Al10InGaN12 (aluminum indium gallium nitride) (space group C2/m, No. 12) by PBE0 → computed bandgap energy 5.59 eV
CuFeSe2 (copper iron diselenide) (space group P-42m, No. 111), neutral point defect V_Fe, 32-atom supercell by PBEsol → average outward displacement of the defect's nearest neighbors -0.051 Å, maximum atomic displacement in the host lattice 0.072 Å
Sn3PtS7Se (space group R3m, No. 160), neutral point defect V_S (site 3 of 3), relative to the pure elements, supercell of 24 atoms by r²SCAN → formation enthalpy 2.00 eV
TaWO4 (tantalum tungsten oxide) (space group Cmmm, No. 65), (010) surface plane, 3.6 Å slab by LDA (remark: doubtful: it includes the strain energy of another functional's geometry) → surface formation energy 1.72 J m⁻²
LaYO3 (lanthanum yttriate) (space group P-3m1, No. 164), point defect Ba_Y, Ba doping level: 16.7% by LDA → computed widest band gap in the vicinity of the Fermi level 3.952 eV, computed gap between the highest occupied and lowest unoccupied levels 0.000 eV
Sr2TiSnO6 (strontium titanium tin oxide) (space group I4/m, No. 87), neutral point defect V_Sr, 30-atom supercell by r2SCAN+D3(BJ) → largest single-site spin moment (m_max) 0.155 μ_B
SnGeSi14 (space group P-42m), Ga substituting for Si (site 5 of 5), 1 in 28 by MACE-MPA-0 (machine-learned potential) → energy of substitution 0.29 eV
GaAl2P3 (space group I-4m2), (100) surface, 7.7 Å film by PBEsol → mean nearest-neighbour distance 2.334 Å, slab thickness between the outermost nuclei 6.246 Å, shortest interatomic contact 2.320 Å
KLiSe (potassium lithium selenide) (space group P4/nmm, No. 129), point defect Cd_Li, on 1 of 16 sublattice sites by PBEsol+D3(BJ) (remark: doubtful: the moment doesn't fit the electron count, so bands are partly filled on this k-mesh) → net spin magnetisation per cell 0.749 μ_B, largest single-site spin moment (m_max) 0.099 μ_B
Li4SiO4 (tetralithium silicate) (space group P-1, No. 2), neutral point defect V_O (site 2 of 4), 54-atom supercell by PBEsol → computed widest band gap in the vicinity of the Fermi level 3.056 eV, computed gap between the highest occupied and lowest unoccupied levels 3.056 eV
rhombohedral Ca3SiO5 (space group R3m), neutral O vacancy (site 5 of 9), 27-atom cell, from the pure elements by revPBE (remark: doubtful: it includes the strain energy of another functional's geometry) → formation enthalpy 5.37 eV
Y2Mn2AlSb (yttrium manganese aluminum antimonide) (space group Amm2, No. 38), (010) surface plane, 7.9 Å slab by r²SCAN → density of states N(E) averaged over approximately EF ± 0.2 eV 0.671 states/eV per atom, spin polarisation near the Fermi level -34.78 %, largest single-site spin moment (m_max) 3.684 μ_B
WMoO6 (tungsten molybdenum oxide) (space group Pm, No. 6), sheet, layer number N = 1 by LDA (remark: doubtful) → valence band maximum below the vacuum level 9.06 eV
Sc7InN8 (scandium indium nitride) (space group C2/m, No. 12), point defect Y_Sc (site 4 of 4), on 1 of 21 sublattice sites by vdW-DF-cx (remark: doubtful: it includes the strain energy of another functional's geometry) → energy of substitution 0.81 eV
NbMoSe4 (space group Pmma), sheet, 3 layers by PBE+rVV10L → computed bandgap energy 0.00 eV
Heusler VCo2Al by r²SCAN → density of states N(E) averaged over approximately EF ± 0.4 eV 0.361 states/eV per atom, largest single-site spin moment (m_max) 1.124 μ_B [experimental value: ordered moment 0.92 μB (for Co)]
TiTaSi4 (titanium tantalum silicide) (space group C2, No. 5), point defect Mo_Ti, on 1 of 5 sublattice sites by r²SCAN → cell length a 3.526 Å, b lattice parameter 13.84 Å, c 3.564 Å, average bond length at the dopant site (10 nearest neighbors) 2.652 Å, change in average atomic volume 0.228 %
PbSnSTe (space group R3m, No. 160), neutral point defect V_Te, 28-atom supercell by PBE (remark: doubtful) → net spin magnetisation per cell 0.242 μ_B, largest single-site spin moment (m_max) 0.010 μ_B
2H-tungsten(IV) telluride (space group P6_3/mmc, No. 194), sheet, 4-layer stack by revPBE → valence band maximum below the vacuum level 4.41 eV
TaNbN2 (tantalum niobium nitride) (space group Pmm2, No. 25), point defect O_N (next to 2 Nb and 4 Ta), O doping level: 25% by r²SCAN (remark: doubtful) → density of states N(E) averaged over approximately EF ± 0.4 eV 0.306 states/eV per atom
In2AlGaS6 (indium aluminum gallium sulfide) (space group R3, No. 146) by LDA → average volume per atom 19.3 Å³/atom
HfSn3O8 (hafnium tin oxide) (space group P2/m, No. 10), neutral point defect Li_i, 24-atom supercell by PBE → maximum atomic displacement in the host lattice 0.233 Å
Al2AsSb (space group P3m1, No. 156), point defect Sn_As, on 1 of 9 sublattice sites by LAK (remark: doubtful: it includes the strain energy of another functional's geometry) → energy of substitution 2.10 eV
HfZr5N6 (hafnium zirconium nitride) (space group C2/m, No. 12), (010) surface plane, 9.6 Å slab by r²SCAN → E_vac − EF 2.58 eV